## Ga2Au3CuCa4 (Cm, monoclinic)
r2SCAN results
average volume per atom: 22 A^3/atom

## Zr3Mg (Pm-3m, cubic)
HSE06 results
average volume per atom: 22 A^3/atom

## Pb5SrTe6 (C2/m, monoclinic)
r2SCAN results
average volume per atom: 35 A^3/atom

## SrBaK2I6 (R3, rhombohedral)
MACE-MPA-0 (machine-learned potential) results
average volume per atom: 52 A^3/atom

## Li4Pt2Ba (I4/mmm, tetragonal)
HSE06 results
average volume per atom: 18 A^3/atom

## SnMgSr (Pnma, orthorhombic)
PBEsol results
average volume per atom: 29 A^3/atom
measured: volume = 29.35 Å³/atom (diffraction)

## BeLiP (P63/mmc, hexagonal)
PBEsol results
average volume per atom: 14 A^3/atom
measured: BeLiP (P4/nmm): volume = 13.15 Å³/atom (diffraction)

## Sn3Pb2HgTe6 (C2/m, monoclinic)
PET-OMat-S (machine-learned potential) results
average volume per atom: 33 A^3/atom

## chalcopyrite ZnSnAs2 (I-42d), at 2 GPa
HSE06 results
average volume per atom: 25 A^3/atom
measured: ZnSnAs2 (I-42d) at ambient pressure: volume = 25.04 Å³/atom (diffraction)

## orthorhombic calcium dihydride
TPSS results
average volume per atom: 12 A^3/atom
measured: volume = 12.25 Å³/atom (150 K, diffraction)

## CdGePAs (I212121, orthorhombic)
LDA results
average volume per atom: 23 A^3/atom

## IrTeI (P3m1, trigonal)
r2SCAN+D3(BJ) results
average volume per atom: 28 A^3/atom